Task: estimate the vdW-DF-cx result for tetragonal BiOCl [P4/nmm].
Answer: volume per atom 18.4 Å³ per atom
In experiments on it, the volume is 18.52 Å³/atom (diffraction).

Q: What does HSE06@PBE give for the (001) surface of AgAsO2 [C2] (12.6 Å film)?
A: The ionization energy is 6.07 eV.